orthorhombic MgLa2O4 (Cmce) was studied in r2SCAN meta-GGA, where its conduction-band effective mass equals 1.01 m_0. In4Al3P6Sb (R3m) was studied in GGA-PBEsol, where its harmonic average of the effective mass of holes over crystal directions equals 0.260 m_0, its Voigt–Reuss–Hill shear modulus equals 34.61 GPa, its aggregate Young's modulus Y (VRH) equals 88.95 GPa, its c11 equals 121.3 GPa and its c12 equals 45.42 GPa. Within r2SCAN meta-GGA, Mn2PtPdNi2 (P4/mmm) is found to have a transverse elastic wave velocity in the polycrystal of 2.546 km/s and an elastic Debye temperature θ_D of 356.9 K. Within r2SCAN meta-GGA, hexagonal cobalt monogermanide (P6_3/mmc) (starting from the wurtzite structure) is found to have a theoretical density of 6.822 g cm⁻³, an average distance from each atom to its closest neighbor of 2.300 Å, a length of lattice vector a of 4.009 Å, a lattice parameter c of 4.601 Å and a minimum Co–neighbor distance d_min of 2.300 Å. Experiment gives CoGe (Ni3Sn4 type, C2/m) a density of 8.24 g/cm³ (pycnometric). rhombohedral In2Ga3P4Sb (R3m) (-1.5% [11-20] uniaxial strain) was studied in r2SCAN meta-GGA, where its strain averaged over the two transverse directions equals 0.384 %. Within HSE06+D3, tetragonal dimercury diiodide (I4/mmm) is found to have a calculated E_g of 2.6 eV. As measured, it has a band gap of 2.37 eV (at 300 K, by optical absorption, on a single crystal). tetragonal AgCo2SbTe4 (I-42m) was studied in GGA-PBEsol, where its bulk modulus equals 62 GPa. Within PET-OMat-S (machine-learned potential), tetragonal FePt3 (I4/mmm) ((001) in-plane biaxial strain of -1.5%) is found to have an energy difference ΔE with respect to the unstrained lattice of 4.994 meV/atom and an average in-plane stress (tensile positive) of -3.686 GPa. Sc3O (P6322) (+0.5% biaxial strain in the (0001) plane) was studied in DFT-LDA, where its density of electronic states g(E) within roughly 0.2 eV on either side of the Fermi level equals 1.473 states/eV per atom. CsCl-type NiHf was studied in GGA-PBEsol, where its density of electronic states g(E) within roughly 0.2 eV on either side of the Fermi level equals 0.888 states/eV per atom, its Fermi velocity averaged over the Fermi surface equals 4.884 10⁵ m/s, its Voigt–Reuss–Hill shear modulus equals 42.20 GPa, its aggregate Young's modulus Y (VRH) equals 116.7 GPa, its c11 equals 213.0 GPa and its c12 equals 142.8 GPa. orthorhombic InAl4AsSb4 (Imm2) was studied in PET-OMAD-S (machine-learned potential), where its heat of formation equals -0.2 eV/atom. tetragonal Fe3Pt4Cu (P4/mmm) was studied in r2SCAN meta-GGA, where its density of electronic states g(E) within roughly 0.2 eV on either side of the Fermi level equals 0.589 states/eV per atom, its spin polarization P close to the Fermi level equals -50.43 %, its Voigt–Reuss–Hill shear modulus equals 81.46 GPa, its aggregate Young's modulus Y (VRH) equals 217.0 GPa, its c11 equals 366.1 GPa and its c12 equals 105.7 GPa.